{"compound": "tetragonal ZrPd", "space_group": "P4/nmm", "system": "at the lattice parameters of TaPd", "method": "DFT (r2SCAN)", "D(E) averaged from about 0.2 eV below to about 0.2 eV above EF [states/eV per atom]": 0.719}
{"compound": "tetragonal BaIrGe₃", "space_group": "I4mm", "method": "MS-B86bl", "theoretical band gap [eV]": 0.00}
{"compound": "tetragonal ordered Rb₂Se₀.₅Te₀.₅", "space_group": "P4/mmm", "method": "hybrid DFT (HSE06)", "theoretical direct gap Eg,dir [eV]": 2.621}
{"compound": "Cs2RbAgF4", "space_group": "Immm", "method": "hybrid DFT (HSE06)", "theoretical band gap [eV]": 4.05}
{"compound": "CdHgZn2S4", "space_group": "Cm", "system": "at 2 GPa", "method": "SevenNet-0 (machine-learned potential)", "remark": "without LO-TO splitting", "maximum zone-center phonon frequency (no LO-TO splitting) [cm-1]": 295}
{"compound": "rhombohedral ordered Ga₀.₅Al₀.₅P", "space_group": "R3m", "system": "-0.75% biaxial strain parallel to (0001)", "method": "PBEsol on HSE06 bands + spin-orbit coupling", "direction-averaged μe at 300 K [cm2/V·s]": 332.4, "average electron mobility in the strained plane at 300 K [cm2/V·s]": 284.1, "out-of-plane electron mobility at 300 K under in-plane strain [cm2/V·s]": 428.9, "average hole mobility in the strained plane at 300 K [cm2/V·s]": 256.6}
{"compound": "trigonal SrZn₂P₂", "space_group": "P3̄m1", "method": "rev-vdW-DF2", "CBM effective mass [m0]": 0.15}
{"compound": "orthorhombic ordered Si₀.₅Sn₀.₅", "space_group": "Imm2", "system": "1 GPa", "method": "PBEsol on HSE06 bands + spin-orbit coupling", "remark": "doubtful", "direction-averaged μe at 300 K [cm2/V·s]": 3223}
{"compound": "fluorite calcium fluoride", "expt.": "band gap 12.6 eV", "method": "hybrid DFT (HSE06)", "theoretical band gap [eV]": 9.35}
{"compound": "trigonal BaMoPO₆", "space_group": "P312", "method": "hybrid DFT (HSE06)", "remark": "not the ground state", "cell volume per atom [A^3/atom]": 13.6}
{"compound": "cubic Zn₆GeO₈", "space_group": "Fm3̄m", "method": "r2SCAN+D3(BJ)-ATM", "directional harmonic mean hole mass ⟨1/mh*⟩⁻¹ [m0]": 0.851, "maximum phonon frequency at Γ (simulation cell) [cm-1]": 612.4}
{"compound": "NbRuAs", "space_group": "F-43m", "method": "PET-OMAD-S (machine-learned potential)", "G_VRH [GPa]": 67.49, "VRH Young's modulus [GPa]": 179.5, "elastic stiffness constant C11 [GPa]": 248.4, "elastic stiffness constant C12 [GPa]": 139.1, "elastic stiffness constant C44 [GPa]": 77.70, "Poisson's ratio (Voigt–Reuss–Hill average)": 0.330}
{"compound": "rhombohedral cadmium cyanamide", "space_group": "R3̄m", "system": "-0.5% biaxial strain parallel to (0001)", "method": "MN12-SX", "theoretical direct gap Eg,dir [eV]": 3.329}
{"compound": "monoclinic Ca₂RhNiZn", "space_group": "Cm", "method": "SevenNet-0 (machine-learned potential)", "cell volume per atom [A^3/atom]": 20.1}
{"compound": "trigonal SrMgAg₂Si₂", "space_group": "P3̄m1", "method": "PET-OMAD-S (machine-learned potential)", "bulk modulus B0 [GPa]": 64}
{"compound": "rhombohedral Mg₂AuN", "space_group": "R3m", "method": "PET-OMAD-S (machine-learned potential)", "cell volume per atom [A^3/atom]": 14.2}
{"compound": "tetragonal Mg₆CdO₇", "space_group": "I4/mmm", "method": "DFT (LDA)", "directional harmonic mean hole mass ⟨1/mh*⟩⁻¹ [m0]": 0.615}
{"compound": "S", "space_group": "P3221", "expt.": "S (orthorhombic, Fddd): band gap 2.6 eV", "method": "DSH", "remark": "doubtful: the cells may differ in a second way, such as a distortion that only some of them made, so their differences needn't come from the stated change", "theoretical band gap [eV]": 4.18}
{"compound": "hexagonal ordered Mg₀.₇₅Zn₀.₂₅O", "space_group": "P6̄m2", "system": "uniaxial strain ε = +2% along [112̄0]", "method": "PET-OMAD-S (machine-learned potential)", "strain energy per atom [meV per atom]": 1.093, "uniaxial stress σ (positive in tension) [GPa]": 1.580}
{"compound": "Mn3Si", "space_group": "Pm-3n", "system": "on the lattice of Mo3Si", "expt.": "unstrained Mn3Si (Fm-3m): ordered moment 1.72 μB (single crystal, for Mn, single-crystal neutron diffraction)", "method": "HISS", "D(E) averaged from about 0.2 eV below to about 0.2 eV above EF [states/eV per atom]": 0.314, "spin polarisation in the vicinity of the Fermi level [%]": -24.66, "max. atomic spin moment ms [μB]": 4.034}
{"compound": "Ca2H2O2ClBr", "space_group": "P3m1", "method": "HSE06+BSE", "589 nm refractive index with excitonic contributions included": 1.911}
{"compound": "hexagonal Zr₃In", "space_group": "P6₃/mmc", "method": "hybrid DFT (HSE06)", "bulk modulus B0 [GPa]": 102}
{"compound": "monoclinic ordered LiAgSe₀.₇₅S₀.₂₅", "space_group": "Cm", "method": "DFT-PBEsol", "E_form [eV atom⁻¹]": -0.64}
{"compound": "Heusler ZrPd₂Sn", "method": "LAK", "D(E) averaged from about 0.2 eV below to about 0.2 eV above EF [states/eV per atom]": 0.413, "mean Fermi speed [10⁵ m/s]": 5.006}
{"compound": "ZnGa2SiN4", "space_group": "I-42m", "method": "SCAN+rVV10", "cell volume per atom [A^3/atom]": 10.7}
{"compound": "orthorhombic SrIr₂B₂", "space_group": "Fddd", "method": "DFT-PBEsol", "E_form [eV atom⁻¹]": -0.61}
{"compound": "Mn2CoSi", "space_group": "F-43m", "system": "on the lattice of Mn2RuSi", "method": "DFT-PBEsol", "remark": "doubtful", "net magnetization [μ_B/atom]": 0.75}
{"compound": "4H-zinc sulphide", "space_group": "P6₃mc", "system": "7.5 GPa", "expt.": "ZnS (4-layer polytype, P63mc) at ambient pressure: volume 19.81 Å³/atom (diffraction)", "method": "hybrid DFT (HSE06)", "remark": "doubtful: the cell may not be fully relaxed", "cell volume per atom [A^3/atom]": 18.3}
{"compound": "orthorhombic CuAl₇", "space_group": "Pmmm", "method": "EAM (force field)", "cell volume per atom [A^3/atom]": 16.1}
{"compound": "rhombohedral Fr₄ZnAsP", "space_group": "R3m", "method": "PET-MAD-S 1.6 (machine-learned potential)", "bulk modulus B0 [GPa]": 16}
{"compound": "rhombohedral Co₂NiGe₂", "space_group": "R3m", "system": "12 GPa", "method": "hybrid DFT (HSE06)", "remark": "without LO-TO splitting", "maximum zone-center phonon frequency (no LO-TO splitting) [cm-1]": 315}
{"compound": "rhombohedral Pb₄SnSe₂Te₃", "space_group": "R3m", "method": "DFT (LDA)", "theoretical direct gap Eg,dir [eV]": 0.379}